Computed values

Within MS0, Si-site In (InSi) in silicon(IV) sulfide (P2<sub>1</sub>/c, #14) (25% In) is found to have a calculated widest band gap in the vicinity of the Fermi level of 2.339 eV and a calculated E<sub>LUMO</sub> − E<sub>HOMO</sub> of 0.466 eV.
YSc2InN4 (C2/m) was studied in DFT-HSE06, where its calculated widest band gap in the vicinity of the Fermi level equals 1.823 eV and its calculated E<sub>LUMO</sub> − E<sub>HOMO</sub> equals 1.823 eV.
Pb-site In (InPb) (next to 6 Se) in Pb<sub>5</sub>S<sub>2</sub>Se<sub>3</sub> (C2/m, #12) (1 in 15) was studied in M05-2X, where its calculated widest band gap in the vicinity of the Fermi level equals 1.286 eV and its calculated E<sub>LUMO</sub> − E<sub>HOMO</sub> equals 0.000 eV.
Experiment gives ZnO2 (Pa-3) a band gap of 4.6 eV (nanostructure, optical absorption). Within DFT-HSE06, Zn-site Ti (TiZn) in cubic zinc dioxide (1 in 8) is found to have a calculated widest band gap in the vicinity of the Fermi level of 2.792 eV and a calculated E<sub>LUMO</sub> − E<sub>HOMO</sub> of 2.792 eV.
As measured, MgZn2O3 (alloy, P63mc) has a band gap of 3.99 eV (film, optical transmission). MgZn<sub>2</sub>O<sub>3</sub> (P-3m1, #164) was studied in DFT (LDA), where its calculated widest band gap in the vicinity of the Fermi level equals 1.905 eV and its calculated E<sub>LUMO</sub> − E<sub>HOMO</sub> equals 1.905 eV.
As measured, undoped NiMoO4 (P2/c) has a band gap of 1.7 eV (polycrystal, 295 K, optical reflectance edge). Mo-site Pt (PtMo) in wolframite-type nickel(II) molybdate (1 in 4) was studied in DFT-HSE06, where its calculated widest band gap in the vicinity of the Fermi level equals 0.606 eV, its calculated E<sub>LUMO</sub> − E<sub>HOMO</sub> equals 0.606 eV, its total magnetic moment per cell equals 6 μB and its highest spin magnetic moment among all atomic sites equals 1.622 μB.
Within DFT-HSE06, a neutral Ga-site vacancy (VGa) (next to 3 As and 1 P) in Ga<sub>3</sub>Al<sub>3</sub>PAs<sub>5</sub> (Pm, #6) (24-atom cell) (remark: doubtful: the moment doesn't fit the electron count, so bands are partly filled on this k-mesh) is found to have a calculated widest band gap in the vicinity of the Fermi level of 1.070 eV, a calculated E<sub>LUMO</sub> − E<sub>HOMO</sub> of 0.000 eV, a total magnetic moment per cell of 1.5 μB and a highest spin magnetic moment among all atomic sites of 0.319 μB.
Within DFT-r2SCAN, Rb<sub>2</sub>ZrCl<sub>2</sub>I<sub>4</sub> (C2/m, #12) is found to have a calculated widest band gap in the vicinity of the Fermi level of 2.264 eV and a calculated E<sub>LUMO</sub> − E<sub>HOMO</sub> of 2.264 eV.